DFT results

WC predicts that a BaGa2Ni(10-10) slab in R-3m (3.6 Å thick film) has a work function of 3.02 eV.
HSE06 gives a (101)-oriented slab of Ru5Si4Ta (~9 Å thick, indexed on the ordered crystal's axes) a work function of 4.50 eV.
LDA gives an AsBaBiCu(100) slab in P4/nmm (6.5 Å thick film) a work function of 3.83 eV.
BEEF-vdW gives the (100) surface of Pt2AuZn6 in C2/m (8.1 Å film) a work function of 4.62 eV.
r²SCAN gives the (010) surface of Ta2NbAsP2 in Amm2 (10.0 Å film) a work function of 4.28 eV.
HSE06 predicts that a MgNi4P2(10-11) slab in R-3m (9.7 Å thick film) has a work function of 4.63 eV.
WC gives a Cl6NbRb2(111) slab in Fm-3m (5.7 Å thick film) (remark: doubtful) a work function of 3.88 eV.
PBEsol gives the (101) surface of Cr2Mn3Al in P4/mmm (10.6 Å film) (remark: doubtful) a work function of 4.17 eV.
HISS predicts that a HfSc2Zn6(10-10) slab in P6/mmm (19.3 Å thick film) has a work function of 4.19 eV.
PBEsol predicts that a (100) film of Lu2Ni2In (about 7 Å thick, with Sc for the outermost Lu) has a work function of 3.33 eV.
PBEsol gives a Ra2Sn(111) slab in Fm-3m (14.7 Å thick film) (remark: doubtful) a work function of 2.08 eV.
optPBE-vdW gives a Pt7Si2Zn(100) slab in I4/mmm (7.9 Å thick film) a work function of 5.28 eV.
r²SCAN predicts that an Al2CuRu(110) slab in Fm-3m (6.3 Å thick film) has a work function of 4.79 eV.
optB88-vdW gives neutral V(S) in a sheet of SSeTa (supercell of 36 atoms) (remark: doubtful) a work function of 5.70 eV.
SOGGA gives an Al3Fe2Pt(101) slab in P4/mmm (11.0 Å thick film) a work function of 3.97 eV.
PBEsol predicts that the (001) surface of CaMg4Au2 in P42/mnm (8.9 Å film) has a work function of 3.58 eV.
r2SCAN+rVV10 gives the (10-10) surface of Nb2CuZn3 in P63/mmc (13.0 Å film) a work function of 3.94 eV.
EV93 predicts that a (110)-oriented slab of Co2Fe3Mn2 (~11 Å thick, indexed on the ordered crystal's axes, outermost Co replaced by Pt) (remark: doubtful) has a work function of 4.22 eV.
r2SCAN+D3(BJ) gives a Nb2O6Ta(001) slab in P4_2/mnm (8.7 Å thick film) a work function of 3.18 eV.
r²SCAN predicts that an Au4YZn3(10-10) slab in R-3m (6.4 Å thick film) has a work function of 4.18 eV.
HSE06 gives an AlIr2Zn(110) slab in Fm-3m (6.3 Å thick film) a work function of 4.91 eV.
TASK gives a (001) film of Mn4Al3 (about 10 Å thick ({100} on the underlying cubic axes)) a work function of 3.26 eV.
r²SCAN predicts that a Mo4V(0001) slab in R-3m (4.5 Å thick film) has a work function of 3.69 eV.
optB88-vdW predicts that a Pd2SbY(11-20) slab in P6_3/mmc (11.3 Å thick film) has a work function of 4.00 eV.
SOGGA predicts that a (110)-oriented slab of CaS2Y (approx. thickness: 11 Å, orientation: {100} (parent cubic basis), substitution: Ba for outermost Ca) (remark: doubtful) has a work function of 2.14 eV.
LDA gives a β-platinum dioxide(100) slab (6.7 Å thick film) a work function of 6.98 eV.
In the lab, IrSi (Pnma) shows a work function of 5.08 eV (photoemission in UHV). LDA gives a MnP-type iridium monosilicide(010) slab in Pnma (4.9 Å thick film) a work function of 5.04 eV.
HSE06 gives a RuV2(11-20) slab in P-3m1 (10.3 Å thick film) a work function of 4.48 eV.
PBEsol predicts that a Ni8P2Sc(001) slab in C2/m (6.7 Å thick film) has a work function of 4.73 eV.
PBEsol gives a (100) film of RhNi3 (about 8 Å thick ({0001} on the underlying hexagonal axes), with Fe for the outermost Ni) a work function of 5.22 eV.
PBEsol predicts that an Ag3Ti2(110) slab in P4/nmm (4.7 Å thick film) has a work function of 4.33 eV.
r²SCAN predicts that the (100) surface of GdPd2Si in Pnma (3.7 Å film) has a work function of 2.57 eV.